DFT results

Q: What does DFT (PBEsol) give for ScInGaN3 (P3m1) (-2.4% biaxial strain in the (10-10) plane, other dimensions held)?
A: The energy relative to the unstrained cell is 21.91 meV/atom and the mean in-plane stress, positive in tension is -13.51 GPa.

Q: What does DFT (PBE) give for Au4 Mn1 O4 (No. 121) (+1.5% uniaxial strain parallel to [001])?
A: The density of states within about 0.2 eV of the Fermi level is 0.400 states/eV per atom, the spin polarisation near the Fermi level is 62.38 %, the largest spin moment on one atom is 0.645 μB, the energy relative to the unstrained cell is 0.509 meV/atom and the uniaxial stress, positive in tension is 0.843 GPa.

Task: estimate the MACE-MPA-0 (machine-learned potential) result for cubic perovskite potassium lead tribromide (No. 221).
Answer: formation energy -1.3 eV per atom

Q: What does DFT (PBEsol) give for Al4 Ba1 (No. 139)?
A: The volume is 23 Å³ per atom.

Task: estimate the DFT (r2SCAN) result for Ag2 F18 Li1 Ni6 (No. 150).
Answer: largest spin moment on one atom 1.790 μB

Task: estimate the DFT (PBE) result for Hf1 O4 V1 (No. 7).
Answer: volume 11 Å³ per atom

Task: estimate the rev-vdW-DF2 result for 4H-gallium selenide (+0.5% uniaxial strain parallel to [11-20]).
Answer: volume 25 Å³ per atom
As measured, unstrained GaSe (P63mc) has a volume of 24.41 Å³/atom (diffraction).

Q: What does WC give for Fe3 Ge1 Mn6 Si2 (No. 164) ((0001)-plane biaxial strain: -2.25%, cell clamped out of plane)?
A: The net magnetic moment is 0.5 μB per atom.

Q: What does rSCAN give for In6 N1 P3 Sb2 (No. 156) (-1.6% uniaxial strain parallel to [1-100]) (remark: doubtful: the k-mesh, or the interpolation on it, may be too coarse)?
A: The density of states within about 0.4 eV of the Fermi level is 0.074 states/eV per atom.

Task: estimate the DFT (PBEsol) result for Al1 Hg1 (No. 187).
Answer: volume 20 Å³ per atom

Task: estimate the DFT (PBEsol) result for magnesium metastannate (No. 148) (R-3 ordered phase, 38% dissimilar pairs).
Answer: formation energy -2.1 eV per atom

Task: estimate the DFT (PBEsol) result for GeSi5 (C2/m) (+1.2% biaxial strain in the (100) plane).
Answer: lattice constant a 14.28 Å, lattice constant b 3.901 Å, lattice constant c 9.328 Å, density 2.840 g/cm³, mean distance to the nearest neighbour 2.367 Å and shortest distance from Ge to its first shell of neighbours 2.399 Å

Task: estimate the rev-vdW-DF2 result for Ge4 S1 Se2 Te1 (No. 6).
Answer: lattice constant a 4.439 Å, lattice constant b 3.920 Å, lattice constant c 11.09 Å, density 5.234 g/cm³, mean distance to the nearest neighbour 2.558 Å and β of the conventional cell 90.53 °

Q: What does DFT (PBE) give for a two-dimensional crystal of indium(III) telluride?
A: The mean in-plane Young's modulus of the sheet is 52.26 N/m.

Q: What does DFT (PBE) give for a two-dimensional crystal of Al1 Ga5 Se6 (biaxially strained in plane by +0.75%)?
A: The calculated smallest direct gap is 1.891 eV.

Task: estimate the GFN1-xTB (tight binding) result for Al1 B7 N8 (No. 42) (pressurized to 2 GPa).
Answer: volume 9 Å³ per atom

Task: estimate the rSCAN result for copper (No. 225) (pressurized to 7.5 GPa).
Answer: volume 11 Å³ per atom
In experiments on Cu (Fm-3m) at ambient pressure, the volume is 11.81 Å³/atom (diffraction).

Q: What does MACE-MPA-0 (machine-learned potential) give for Si2 Ti1 V1 (No. 11)?
A: The volume is 14 Å³ per atom.

Q: What does DFT (PBEsol) give for C2 Nb1 Tl1 (No. 186) (remark: doubtful: the gap is so narrow that the bands may be inverted)?
A: The hole mass (harmonic mean over directions) is 0.679 m_e.

Task: estimate the DFT (PBEsol) result for KTlAl2F8 (Cmmm).
Answer: longest distance from K to its first shell of neighbours 2.873 Å

Task: estimate the HSE06@PBE result for Ga4 S2 Se1 Te1 (No. 156) ((0001)-plane biaxial strain: +1.5%, cell clamped out of plane).
Answer: calculated smallest direct gap 0.929 eV

Q: What does hybrid DFT (HSE06) give for O6 Pb2 Ru1 Zr1 (No. 225)?
A: The net magnetic moment is 0.2 μB per atom.

Task: estimate the PET-OMat-S (machine-learned potential) result for YScInN3 (P3m1) (-0.8% biaxial strain in the (10-10) plane).
Answer: volume 13 Å³ per atom

Task: estimate the revPBE result for MnZnO2 (P3m1) (remark: not the ground state).
Answer: density of states within about 0.2 eV of the Fermi level 0.103 states/eV per atom, spin polarisation near the Fermi level 78.48 % and largest spin moment on one atom 4.306 μB